Simulation summary

crystal	space group	case	measured	theory	V/N [Å3/atom]
AgInI4	#5	-	-	DFT (PBE)	65.3
LiCuSe	#186	-	-	DFT (PBE)	16.0
Co2V2O7	C2/m	-	Co2V2O7 (P21/c): volume = 11.71 Å³/atom (diffraction)	r²SCAN+U	12.0
La2TeI2	#164	-	-	r²SCAN+rVV10	38.7
K4ZrSe4	#114	without spin polarization	-	DFT (PBE)	36.1
Na23Tb3Mn10O36	#1	-	-	r²SCAN+U	10.8
PaPtSi	#194	-	-	DFT (r2SCAN)	19.8
CdV2(P2O7)2	P-1	-	volume = 11.79 Å³/atom (diffraction)	r²SCAN+U	11.9
NaB2F7	#5	-	-	DFT (PBE)	17.6
Tl2HgO2	#166	-	-	r²SCAN+rVV10	22.4
AgMnO2	#122	-	-	r²SCAN+U	12.5
Zr2Ir5AlB2	#127	-	-	DFT (r2SCAN)	13.7
KNi2Sb2	#139	-	-	r²SCAN+rVV10	22.4
CdCr2Te4	#227	-	-	DFT (PBE)	28.6
LiRhSe2	#156	-	-	DFT (r2SCAN)	19.8
Na5Li2Mn3Se10	#12	-	-	DFT (r2SCAN)	21.1
Rb2MnS4	I41/amd	-	-	DFT (r2SCAN)	31.3
LaMoZn12	#226	-	-	DFT (r2SCAN)	16.4
LiMn2Ge	#63	-	-	DFT (PBE)	13.2
Ni3Sn	#59	-	Ni3Sn (Fm-3m): volume = 13.37 Å³/atom (diffraction)	DFT (r2SCAN)	12.5
Li3AlSiO5	#33	-	volume = 9.91 Å³/atom (296 K, diffraction)	DFT (r2SCAN)	9.9
MnGaAl	#129	-	-	DFT (r2SCAN)	14.9
Li3BN2	#15	-	Li3BN2 (P42/mnm): volume = 9.45 Å³/atom (diffraction)	r²SCAN+rVV10	9.2
CoNi2Be5	P4/mmm	-	-	DFT (PBE)	8.6